Simulation summary

- InGaAl4P6 in P3m1: LDA calculated Eg^dir 1.350 eV
- Rb2AuI in R-3m: SG4 (remark: doubtful) hole effective mass mh* harmonically averaged over directions 4.439 mₑ
- fluorite-type lutetium dihydride: vdW-DF2 atomic volume 11 Å3/atom; vs expt.: volume 10.62 Å³/atom (diffraction)
- Mo5Sn in Cmmm, no. 65: MACE-MPA-0 (machine-learned potential) ΔHf 0.2 eV per atom
- TiTa2Mo in Fm-3m: PET-OMat-S (machine-learned potential) ΔHf 0.0 eV per atom
- ordered NiTe0.25S0.75 in Pm, no. 6, +1.5% strain applied along the [100] axis: r²SCAN+rVV10 cell parameter a 6.354 Å, unit cell dimension b 3.603 Å, unit-cell parameter c 6.387 Å, ρ_calc 5.543 g cm⁻³, mean NN distance 2.204 Å, shortest Te–X distance (X in the first shell) 2.447 Å
- V3Mo5 in P4/mmm, no. 123, pressurized to 16 GPa: r2SCAN (remark: without LO-TO splitting) highest phonon wavenumber at q = 0 (without LO–TO splitting) 336 cm-1
- AuPd2In in P4/mmm, no. 123: PBEsol stiffness matrix element C13 142.9 GPa, stiffness matrix element C33 223.5 GPa, stiffness matrix element C44 85.86 GPa, directionally averaged bare plasma frequency 3.886 eV, intraband plasma energy for polarisation parallel to the basal plane 3.507 eV, unscreened plasma frequency along c 4.551 eV
- Ga4AlInN2As4 in P1, no. 1: PBEsol ΔHf -0.2 eV per atom
- Ba2ZnSi in R3m: PBEsol intrinsic resistivity at 300 K 72 μΩ cm
- Y2H2SeS3 in Pm, no. 6, +1.5% axial strain along [010] at fixed cross-section: vdW-DF3-opt1 calculated E_gap 1.9 eV
- ScRh3 in Pm-3m, no. 221: PBEsol atomic volume 15 Å3/atom; vs expt.: volume 14.93 Å³/atom (diffraction)